Computed values

Ta3Te2Cl5 in P-1, No. 2 | r2SCAN+rVV10 | magnetic moment per atom: 0.00 Bohr magnetons per atom
YbMg2 in P63/mmc | DFT (r2SCAN) | modulus of elasticity in shear: 23 GPa | elastic modulus (E): 56 GPa
CsBi2ClF6 in P-3m1, No. 164 | r2SCAN+rVV10 | mean atomic volume: 17.7 Å³/atom
half-Heusler VRuSb | r2SCAN+rVV10 | B0: 181 GPa
SrCaCl2F2 in P4mm | r2SCAN+rVV10 | mean atomic volume: 18.1 Å³/atom
BeHAsO4·H2O in P1, No. 1 | r2SCAN+rVV10 | mean atomic volume: 9.8 Å³/atom
CsRbZnBrCl3 in Pnma, No. 62 | DFT (r2SCAN) | mean atomic volume: 33.0 Å³/atom
YMnB4 in Pbam, No. 55 | DFT (r2SCAN) | theoretical density: 5.33 g/cm^3 | decomposition energy (negative if stable): -57 meV atom⁻¹ | atomization energy per atom: 6.01 eV/atom | Fermi-level density of states: 0.26 per eV per atom
NiPdF4 in I-4m2, No. 119 | r2SCAN+U fit to orders, Monte Carlo | T_N (fit to magnetic configurations): 209 K
Ta3B4 in Immm, No. 71 | DFT (PBE) | theoretical density: 13.34 g/cm^3 | decomposition energy (negative if stable): -5 meV atom⁻¹ | atomization energy per atom: 7.83 eV/atom | Fermi-level density of states: 0.26 per eV per atom [experimental value: density 13.5 g/cm³ (D7b, orthorhombic)]
RbNaO in R-3m | hybrid DFT (HSE06) | calculated bandgap energy: 2.07 eV
FrTaCl6 in F-43m, No. 216 | HSEsol | formation enthalpy: -1.71 eV/atom
KNbWO6 in P2, No. 3 | DFT (r2SCAN) | mean atomic volume: 13.5 Å³/atom
CsCrF3 in P3121, No. 152 | r2SCAN+rVV10 | mean atomic volume: 16.1 Å³/atom
Ba2AuN in P-3m1, No. 164 | r2SCAN+rVV10 | formation enthalpy: -0.69 eV/atom
Mn10Ir16P3 in I4/mmm, No. 139 | DFT (r2SCAN) | theoretical density: 15.42 g/cm^3 | decomposition energy (negative if stable): 23 meV atom⁻¹ | atomization energy per atom: 5.84 eV/atom | Fermi-level density of states: 0.48 per eV per atom
K2MgCoF6 in P4/mmm, No. 123 | r2SCAN+U | mean atomic volume: 13.0 Å³/atom
RbFeO2 in Ama2, No. 40 | DFT (r2SCAN) | maximum on-site magnetic moment: 3.46 μB | volume magnetization μ0M: 0.00 T | energy of the lowest non-ferromagnetic order relative to the ferromagnetic state: -517 meV per magnetic atom [experimental value: RbFeO2 (Pbca): ordered moment 3.925 μB (for Fe, neutron powder diffraction)]
AgCr2S3Cl in R-3m, No. 166 | DFT (PBE) | mean atomic volume: 19.6 Å³/atom
Na2TlInS4 in I-4, No. 82 | DFT (r2SCAN) | theoretical density: 3.77 g/cm^3 | decomposition energy (negative if stable): 20 meV atom⁻¹ | atomization energy per atom: 3.19 eV/atom
Li6NIBr2 in C2/m, No. 12 | DFT (r2SCAN) | theoretical density: 2.85 g/cm^3 | decomposition energy (negative if stable): 18 meV atom⁻¹ | atomization energy per atom: 2.97 eV/atom
LuFe2P2 in I4/mmm | DFT (PBE) | magnetic moment per atom: 0.00 Bohr magnetons per atom
Ca5Au3 in I4/mcm | DFT (r2SCAN) | theoretical density: 5.92 g/cm^3 | decomposition energy (negative if stable): -1 meV atom⁻¹ | atomization energy per atom: 3.30 eV/atom | Fermi-level density of states: 0.56 per eV per atom
CaPd6B3 in P-6m2, No. 187 | DFT (r2SCAN) | theoretical density: 7.64 g/cm^3 | atomization energy per atom: 4.87 eV/atom | Fermi-level density of states: 0.43 per eV per atom
Ba2MgF6 in P-3m1, No. 164 | DFT (r2SCAN) | theoretical density: 5.34 g/cm^3 | atomization energy per atom: 5.30 eV/atom
BaSrH2Cl2 in P4/nmm, No. 129 | hybrid DFT (HSE06) | calculated direct band gap: 4.70 eV | theoretical density: 3.82 g/cm^3 | decomposition energy (negative if stable): 11 meV atom⁻¹
RbCrO2 in R-3m, No. 166 | DFT (PBE) | magnetic moment per atom: 0.00 Bohr magnetons per atom
Na7Co2O8 in Pm, No. 6 | DFT (r2SCAN) (remark: the magnetic order is undecided) | maximum on-site magnetic moment: 2.70 μB | volume magnetization μ0M: 0.46 T | unsigned degree of spin polarisation at EF: 100 % | energy of the lowest non-ferromagnetic order relative to the ferromagnetic state: 4 meV per magnetic atom
Li9Ge2B in P6/mmm, No. 191 | DFT (r2SCAN) | mean atomic volume: 13.7 Å³/atom
Ba2CrPaO6 in Fm-3m, No. 225 | DFT (r2SCAN) | magnetic moment per atom: 0.00 Bohr magnetons per atom
EuMgSc2O5 in Cmcm, No. 63 | DFT (PBE) | theoretical density: 5.29 g/cm^3 | decomposition energy (negative if stable): 31 meV atom⁻¹ | atomization energy per atom: 6.19 eV/atom | Fermi-level density of states: 0.19 per eV per atom
BeB7 in Ima2, No. 46 | DFT (r2SCAN) | mean atomic volume: 7.5 Å³/atom